Formula & Space group & Case & Functional & Result & experiment \\
\hline
Li5CoN4 & No. 83 & - & DFT-r2SCAN & maximum local moment m_max 0.91 μB; volume magnetization μ_0M 0.00 T; modulus of the electron spin polarization P(E_F) 0.00 %; energy advantage of parallel spin alignment over the best alternative arrangement -27 meV per magnetic atom & - \\
α-alumina & No. 167 & temperature: 300 & Boltzmann equation in PBEsol & directionally averaged lattice thermal conductivity κ_l at 300 K from the phonon BTE with PBEsol force constants 34.68 W m-1 K-1; smallest principal value of the PBEsol BTE lattice thermal conductivity tensor at 300 K 33.69 W m-1 K-1; κ_L,max/κ_L,min at 300 K from the PBEsol phonon BTE 1.09; mean frequency-normalised phonon broadening at 300 K from Boltzmann transport with the PBEsol functional 0.75 %; interband tunnelling share of κ_lat at 300 K (Boltzmann equation, PBEsol functional) 1.85 % & thermal conductivity = 0.35 W/(cm K) (sapphire, 300 K) \\
La3Cu3Bi2Sb2 & No. 199 & temperature: 300, bands: hse06, carriers: holes, doping: 19 & perturbation theory (r2SCAN) & optical dielectric constant (AMSET input) 23.6 & - \\
HfO2 (hafnium oxide) & No. 61 & wavelength: 213, thickness: 1200, diameter: 40, bias: 3, gap: HSE06, bands: semilocal & AMSET (on r2SCAN's bands) & electron drift mobility in the photodiode 22.4 cm²/Vs; mobility μ_p of holes in the photodiode material 11.2 cm²/Vs & - \\
Lu3Au3Sb4 & No. 220 & temperature: 300, bands: hse06, doping: 19 & Boltzmann transport at a constant relaxation time (r2SCAN's bands fitted to HSE06's, with spin-orbit coupling) & Seebeck coefficient at 300 K and an electron concentration of 10¹⁹ cm⁻³ in the constant relaxation time approximation -286 uV/K; conductivity effective mass m*_c for 10¹⁹ cm⁻³ n-type doping at 300 K 0.26 m_0; n-type complexity factor N_v*K* at 300 K and n = 10¹⁹ cm⁻³ 6.5; doping-optimized n-type power factor at 300 K for a 10 fs scattering time 14.8 μW/(cm K²); peak thermoelectric power factor (PF) for electrons along the most favorable axis at 300 K with a constant relaxation time of 10 fs 14.8 μW/(cm K²); n-type PF_best/PF_worst at 300 K and the optimal doping for the best axis 1.0 & - \\
BiNbO4 (bismuth niobate) & No. 13 & - & DFT-r2SCAN & atomic volume 13.2 Å³/atom & BiNbO4 (P-1): volume = 13.55 Å³/atom (diffraction) \\
CsBaBiUO7 & Imma & (001) surface & DFT-r2SCAN & γ_surf 0.98 J/m2 & - \\
LiCaTiTaO6 & No. 4 & - & DFT-r2SCAN & heat of formation -3.19 eV per atom & - \\
CaZr(AsO4)2 & No. 119 & - & DFT-r2SCAN & K_0 148 GPa & - \\
RbInP & C2/m & - & r2SCAN+rVV10 & net magnetic moment μ 0.00 Bohr magnetons per atom & - \\
SbBr4 & No. 65 & - & r2SCAN+rVV10 & computed energy gap 0.00 eV & - \\
Li2ZnTiO4 & No. 121 & - & r2SCAN+U & heat of formation -2.53 eV per atom & - \\
alpha-copper gallium oxide & - & temperature: 300 & r2SCAN+U & largest principal value of the r2SCAN+U BTE lattice thermal conductivity tensor at 300 K 39.97 W m-1 K-1; r2SCAN+U BTE mean phonon thermal conductivity at 300 K neglecting phonon-isotope scattering 29.45 W m-1 K-1; relative weight of four-phonon processes in the scattering of heat-conducting phonons at 300 K (r2SCAN+U Boltzmann transport) 14.5 %; thermal-conductivity-weighted median phonon mean free path Λ_50 at 300 K (Boltzmann transport, r2SCAN with Hubbard U) 117.5 nm; lattice thermal conductivity along the a axis at 300 K from the Boltzmann transport equation with r2SCAN+U 23.45 W m-1 K-1; b-axis lattice thermal conductivity κ_l at T = 300 K from Boltzmann transport theory at the r²SCAN+U level 23.45 W m-1 K-1 & - \\
CsHgAlSe3 & No. 14 & - & DFT-r2SCAN & heat of formation -0.98 eV per atom & - \\
Ba3PbS4 & No. 221 & - & r2SCAN+rVV10 & vertical energy gap from the conduction band edge to the next band up 0.00 eV; closest approach in energy of the top valence band to the next lower band around the VBM 0.71 eV; minimum eigenvalue of the hole effective-mass tensor 0.31 m_0; maximum eigenvalue of the hole effective-mass tensor 0.31 m_0; energy separation between the VBM and the opposite-spin valence band edge 0.00 eV; vertical energy spacing from the valence band edge to the next band below 0.83 eV & - \\
HgInPSe(01-18) surface & No. 160 & - & r2SCAN+rVV10 & γ_surf 0.58 J/m2 & - \\
ScHfInN & P-3m1 & - & DFT-PBEsol & atomic volume 16.6 Å³/atom & - \\
Rb4Au3Cl & No. 229 & carriers: holes & full matrix elements in PBEsol, on HSE06's bands & hole mobility calculated with full matrix elements 100 cm²/Vs & - \\
Zn2GaSbO6 & No. 146 & - & DFT-HSE06 & net magnetic moment μ 0.00 Bohr magnetons per atom & - \\
CsRu(CN)3 & No. 217 & - & r2SCAN+rVV10 & K_0 86 GPa & - \\
BaCu2GeTe4 & No. 152 & temperature: 300 & derived from AMSET without the carriers' screening of phonons (r2SCAN's bands fitted to HSE06's, with spin-orbit coupling), and from the phonons' Boltzmann equation (r2SCAN+rVV10) & figure of merit zT at 600 K and optimal electron doping, with κ_l scaled from its 300 K value 0.88 & - \\
KNbO2 & No. 194 & - & r2SCANh & computed min. direct gap 2.27 eV; computed SOC-corrected band gap 1.88 eV; density 5.43 g cm⁻³; energy relative to the most stable decomposition products 15 meV per atom & - \\
LaAl2Si2 & No. 164 & - & DFT-PBEsol & atomic volume 21.2 Å³/atom & - \\
Ag4Zn & No. 198 & - & r2SCAN, quasi-harmonic to first order & mean linear thermal expansion coefficient at 300 K from r2SCAN 21.1 10⁻⁶/K; average Grüneisen parameter at 300 K (r2SCAN) 2.60; (∂P/∂T)_V at 300 K (r2SCAN) 6.27 MPa/K & - \\
Sn3As2 & No. 166 & - & DFT-r2SCAN & phonon-limited resistivity at 300 K along the most conductive direction (r2SCAN) 22.22 μΩ cm; resistivity anisotropy ρ_max/ρ_min (r2SCAN) 1.32; ρ_ph(77 K) from Ziman's formula with r2SCAN 5.37 μΩ cm; phonon-limited temperature coefficient of resistivity α (r2SCAN, 300 K) 0.346 % per K; electron transport lifetime τ_tr at 300 K (Drude model, r2SCAN) 7.3 fs; r2SCAN plasma frequency 5.04 eV & - \\
LaZn2Al2 & No. 139 & - & r2SCAN, harmonic & lowest zone-center optical phonon frequency from r2SCAN (imaginary modes shown as negative) 89 cm⁻¹; r2SCAN wavenumber of the highest optical mode at Γ excluding the non-analytical term 266 cm⁻¹; lowest cell-doubling phonon frequency (r2SCAN, negative if imaginary) 83 cm⁻¹; r2SCAN imaginary soft-mode frequency (most negative value, 0 if none) 0 cm⁻¹; phonon cutoff frequency from r2SCAN 279 cm⁻¹; average phonon frequency ⟨ω⟩ calculated with r2SCAN 174 cm⁻¹ & - \\
Pd6Zn5 & I4/mmm & spin-orbit: if heavy & DFT-r2SCAN & phonon-limited electrical resistivity at 300 K in the lowest-resistivity direction 3.56 μΩ cm; ρ_max/ρ_min over crystal directions 1.30; Ziman resistivity ρ_e-ph at T = 77 K (r²SCAN plus SOC correction, if any) 0.76 μΩ cm; phonon-limited TCR at 300 K (r2SCAN, including any SOC correction) 0.353 % per K; τ_Drude (300 K, r2SCAN, SOC-corrected where applicable) 26.7 fs; plasma frequency (r2SCAN, with any SOC correction) 6.61 eV & - \\
WSeS (tungsten sulfoselenide) & No. 164 & - & r2SCAN+D4 & largest principal value of the lattice thermal conductivity tensor at 300 K from r²SCAN with van der Waals interactions 81.6 W m-1 K-1 & - \\
Nb7MoC8 & No. 225 & - & DFT-r2SCAN & shear elastic modulus 213 GPa; modulus of elasticity 523 GPa & - \\
Ta2W3Ge2Si8 & No. 139 & - & Meep, on r2SCAN+rVV10 & extinction ratio of the wire grid at 365 nm 58.5 dB; WGP transmittance at 365 nm 58 % & - \\
C22H3 & No. 2 & - & r2SCAN+rVV10 & K_0 143 GPa & - \\
Ge4Te3Se & No. 166 & - & DFT-HSE06 & computed energy gap 0.27 eV & - \\